MgCdZn2O4 in No. 156, biaxially strained by +2% in the (11-20) plane by GGA-PBE => harmonic mean of the directional hole effective masses 0.696 m0
InGa2Al2N5 in No. 160, biaxially strained by -2.4% in the (11-20) plane by WC => calculated direct band gap 1.138 eV
NbWO4 in No. 65, [001] axis strained by +2.25%, remaining dimensions unchanged by GGA-PBE => mean distance to the closest neighbouring atom 2.021 Å, shortest bond length from W to its first coordination sphere 1.983 Å, maximum first-shell bond length around tungsten 2.066 Å
Tl9Sb2AsS9 in No. 156, biaxially strained by +3% in the (11-20) plane by GGA-PBE => lattice constant a 10.01 Å, c-axis lattice parameter 7.777 Å, ρ_calc 6.163 g/cm3, mean distance to the closest neighbouring atom 2.673 Å, shortest bond length from As to its first coordination sphere 2.287 Å, maximum first-shell bond length around arsenic 2.295 Å
Ba2HgGa2O6 in R-3m by MACE-MPA-0 (machine-learned potential) => elastic stiffness constant C11 99.82 GPa, elastic stiffness constant C12 64.30 GPa, elastic stiffness constant C13 30.15 GPa, elastic stiffness constant C33 92.41 GPa, elastic stiffness constant C44 -2.89 GPa
Th2N2Se in No. 139, keeping the Th2N2Te lattice by r²SCAN => harmonic mean of the directional hole effective masses 0.460 m0
MoSeTe in No. 6 by GGA-PBEsol (remark: doubtful: it includes the strain energy of another functional's geometry) => formation energy from the elements -0.49 eV per atom
BaCuSnO4 in No. 107, P = 8 GPa by r²SCAN (remark: doubtful) => density of states within about 0.2 eV of the Fermi energy 0.115 states/eV per atom
Cu5Ge2 in No. 166 by GGA-PBEsol => formation energy from the elements 0.05 eV per atom
Ti (titanium) in No. 191 by PET-OMat-S (machine-learned potential) => lowest ω_opt(Γ) (< 0 if imaginary) 97.99 cm⁻¹
BiSbSe3, free-standing 2D crystal, under an in-plane biaxial strain of +2.4% by LDA (remark: without LO-TO splitting) => ω_max(Γ) 194 cm⁻¹
body-centered cubic thallium metal by vdW-DF-cx (remark: doubtful) => density of states within about 0.2 eV of the Fermi energy 0.433 states/eV per atom
ScNbO4 in P-4m2, at 6 GPa by GGA-PBEsol => calculated direct band gap 2.231 eV [experiment: ScNbO4 (monoclinic wolframite-type, P2/c) at ambient pressure: band gap 4.8 eV (powder, UV-vis diffuse reflectance)]
Hf2TiNb3N6 in No. 156 by PET-OMAD-S (machine-learned potential) => formation energy from the elements -1.56 eV per atom
NaI (sodium iodide) in No. 225, -4.5% [111] uniaxial strain by MACE-MPA-0 (machine-learned potential) => lowest ω_opt(Γ) (< 0 if imaginary) 97.65 cm⁻¹
GeSc4Te7 in No. 164 by MACE-MPA-0 (machine-learned potential) (remark: doubtful: it includes the strain energy of another functional's geometry) => formation energy from the elements -0.97 eV per atom
Hf3SiO8 in No. 215 by HSE => calculated Eg 5.93 eV
CuHfF6 in P-1, +4.5% shear strain between [100] and [010] by WC => density of states within about 0.2 eV of the Fermi energy 0.791 states/eV per atom
RuNi in No. 166 by LAK => cell volume per atom 12.7 Å³/atom
Cd2MgZnTe4 in No. 5 by GGA-PBEsol => calculated Eg 1.00 eV
Sb2Se2Te, free-standing 2D crystal by SevenNet-0 (machine-learned potential) => lowest ω_opt(Γ) (< 0 if imaginary) 35.69 cm⁻¹
VNbC2 in No. 123, keeping the ZrNbC2 lattice by LDA+SOC => density of states within about 0.2 eV of the Fermi energy 0.669 states/eV per atom, average vF 4.113 10⁵ m/s
monoclinic InSe in C2/m, +3.6% biaxial strain in the (001) plane by vdW-DF-cx => lowest ω_opt(Γ) (< 0 if imaginary) 32.95 cm⁻¹
T1-phase NaNbO3 in Cmcm by r²SCAN => lattice constant a 7.714 Å, length of lattice vector b 7.802 Å, c-axis lattice parameter 7.815 Å, ρ_calc 4.629 g/cm3, mean distance to the closest neighbouring atom 2.074 Å, shortest Nb–X distance (X any atom) 1.981 Å [experiment: NaNbO3 (orthorhombic, Pbcm): density 4.55 g/cm³]